Computed values

| Crystal | Symmetry | System | Functional | Remark | Calculated Eg [eV] | measured |
|---|---|---|---|---|---|---|
| AgMgP2Y | P3m1 | - | r2SCAN+rVV10 | - | 0.91 | - |
| BaGe2Lu2O8 | R-3 | - | r2SCAN meta-GGA | - | 4.38 | - |
| NaMgCl3 | R-3 | - | r2SCAN+rVV10 | - | 6.23 | - |
| AuBrF | Ibam | - | r2SCAN meta-GGA | - | 1.45 | - |
| FeKSe2 | C2/c | - | r2SCAN+rVV10 | - | 1.05 | - |
| EuAuIn4 | Cmcm | - | r2SCAN meta-GGA | - | 0.00 | - |
| stannite-type CdCu2Se4Sn | - | - | HSE06 with spin-orbit coupling | - | 0.56 | band gap = 0.89 eV (tetragonal) |
| YCo3Ni2 | P6/mmm | - | r2SCAN+rVV10 | - | 0.00 | - |
| FeTcI6 | Pm | - | r2SCAN+rVV10 | - | 1.02 | - |
| As7Rb3 | P-1 | - | HSE06 hybrid DFT | - | 2.08 | - |
| H2Na2O | Pnma | - | DFT (PBE) | - | 3.50 | - |
| BiKSn | P63mc | - | HSE06 hybrid DFT | - | 0.15 | - |
| CoSc6Sn2 | P-62m | - | DFT (PBE) | - | 0.00 | - |
| AgF6K2 | I4/mmm | - | r2SCANh | - | 1.50 | - |
| GaLiPdTi | F-43m | - | HSE06 hybrid DFT | - | 1.16 | - |
| NdSc3(BO3)4 | R32 | - | DFT (PBE) | 4f levels left out | 4.38 | - |
| BeCs2S2 | Ibam | - | HSE06 hybrid DFT | - | 3.86 | - |
| BiLuO2Te | Cmcm | - | r2SCAN+D4 | - | 0.58 | - |
| O15Sr5Ta4 | P-3c1 | - | HSE06 hybrid DFT | - | 5.01 | O15Sr5Ta4 (P-3m1): band gap = 4.75 eV (powder) |
| La2BrCl2 | P-3m1 | - | HSEsol | - | 0.76 | - |
| PtTe2 | P63/mmc | - | HSE06 hybrid DFT | - | 0.44 | PtTe2 (layered 1T, P-3m1): band gap = 0.5 eV (monolayer, scanning tunneling spectroscopy) |
| Ac2CuFeO6 | R-3 | - | r2SCAN+U | - | 0.39 | - |
| BrIrSe2 | Pca21 | start: r²SCAN | GW (G0W0@r2SCAN) | - | 1.89 | - |
| KLiSi2 | I-42d | - | HSE06 hybrid DFT | - | 1.79 | - |
| Al3CuLi4O8 | R-3m | - | r2SCAN meta-GGA | - | 1.10 | - |
| Hg5I2O8Sr4 | C2/m | - | HSE06 hybrid DFT | - | 2.45 | - |
| BaCu4LaO8 | Pmmm | - | r2SCAN meta-GGA | - | 0.00 | - |
| Cl6Fr2LaNa | R3 | - | r2SCAN0 | - | 7.17 | - |
| BiN4PbTh4 | P4/mmm | - | DFT (PBEsol) | - | 0.00 | - |
| MnNi5Pd2 | Immm | - | DFT (PBE) | - | 0.00 | - |
| NiFeS4 | P21/c | - | r2SCAN meta-GGA | - | 0.69 | - |
| SSeSn2 | P21/m | - | HSE06 hybrid DFT | - | 0.85 | - |